First-principles data

When TaIrCoAl in #99 is calculated with GGA-PBE, the density of states within about 0.2 eV of the Fermi energy is 0.645 states/eV per atom and the average v$_F$ is 4.254 10⁵ m/s. We ran PW91 on InGa$_2$Al$_3$N$_6$ in #8 and found that its electron band mass is 0.21 m_e. When SnGe$_{11}$ in #156 is calculated with RPBE, the volume per atom is 26.5 Å³ per atom. We ran SevenNet-l3i5 (machine-learned potential) on MgRe$_4$O$_8$ in #166 (remark: doubtful: it relaxed to a cell whose proportions differ from the given one's by over 8%) and found that its lowest Γ-point phonon frequency excluding acoustic modes (imaginary reported as negative) is -148.4 cm-1. We ran PET-OMat-S+D3(BJ) (machine-learned potential) on wurtzite CdTe in P63mc (at 1.5 GPa) and found that its lowest Γ-point phonon frequency excluding acoustic modes (imaginary reported as negative) is 18.42 cm-1. We ran DFT-LDA on hexagonal-diamond Ge (2H diamond input geometry) (remark: doubtful) and found that its shear modulus (VRH average) is 50.15 GPa, its E$_{Hill}$ is 122.6 GPa, its C11 is 144.6 GPa, its C12 is 51.69 GPa, its C13 is 22.54 GPa and its C33 is 179.4 GPa. As measured, Ge (Fd-3m) has a shear modulus of 54.6 GPa and a Young's modulus of 138 GPa. When Ta$_2$RuFe in #123 is calculated with RPBE, the density of states within about 0.2 eV of the Fermi energy is 0.648 states/eV per atom, the average v$_F$ is 3.817 10⁵ m/s, the spin polarization ratio near the Fermi energy is 37.69 % and the largest atomic spin magnetic moment is 1.523 μB. When BaNiS$_2$ in #129 ([001] axis strained uniaxially by +2%) is calculated with GGA-PBEsol, the density of states within about 0.2 eV of the Fermi energy is 0.509 states/eV per atom. We ran GGA-PBE on NaNbOH$_3$ in #2 and found that its formation energy is -0.59 eV atom⁻¹. We ran r2SCAN+rVV10 on Cr$_4$NbN$_5$ in #71 and found that its density of states within about 0.2 eV of the Fermi energy is 0.197 states/eV per atom, its spin polarization ratio near the Fermi energy is -16.72 % and its largest atomic spin magnetic moment is 2.770 μB. We ran r2SCAN+rVV10 on NbWS$_4$ in #187 and found that its density of states within about 0.2 eV of the Fermi energy is 0.412 states/eV per atom. We ran SevenNet-0 (machine-learned potential) on TaNb2Ru3 in P4/mmm (-3.6% biaxial strain in the (100) plane) and found that its volume per atom is 16.2 Å³ per atom. We ran rSCAN on wurtzite AlP in #186 (at p = 2 GPa) and found that its calculated E$_g$ is 2.27 eV. Experimentally, AlP (F-43m) at ambient pressure has a band gap of 2.5 eV. When Co2PtNi in Cmmm (on the lattice of Co2PtPd) is calculated with r²SCAN, the net magnetization is 1.29 μB/atom. When Gd$_4$NiGa$_6$Si$_6$ in #229 is calculated with PBE+U, the volume per atom is 18.3 Å³ per atom. When cubic BaSnO$_3$ (Pm-3m starting model) is calculated with GGA-PBE (remark: doubtful: it includes the strain energy of another functional's geometry), the formation energy is -2.11 eV atom⁻¹. When CoNiSi$_4$ in #123 (at p = 3 GPa) is calculated with GGA-PBEsol, the volumetric change is -1.579 %. We ran GGA-PBEsol on Al$_3$PAsSb in #156 and found that its mass per unit volume is 3.550 g/cm³, its avg. NN distance r$_{NN}$ is 2.454 Å, its unit-cell edge length a is 4.077 Å, its unit-cell parameter c is 10.03 Å and its average nearest-neighbor distance at the 4-coordinate Al site is 2.503 Å. We ran GGA-PBEsol on SnGeO4 in Cmmm and found that its volume per atom is 10.8 Å³ per atom. We ran PET-OMAD-S (machine-learned potential) on ScTe in #225 and found that its relative energy E$_{rel}$ vs. the NiAs-type polymorph is 43.31 meV/atom. We ran GGA-PBE on ScAl$_2$N$_3$ in #156 (+2% equibiaxial strain in (0001), other strain components zero) and found that its energy difference ΔE with respect to the unstrained lattice is 11.67 meV/atom and its average in-plane normal stress (+ tensile, − compressive) is 7.452 GPa. When Ga$_3$Al$_2$BN$_6$ in #8 is calculated with HSE06@PBE, the calculated E$_g$ is 4.36 eV. We ran MACE-MPA-0 (machine-learned potential) on Ca$_4$SbAs in #107 and found that its formation energy is -0.89 eV atom⁻¹. We ran r²SCAN on GeTiO$_4$ in #216 and found that its calculated lowest direct bandgap is 4.849 eV.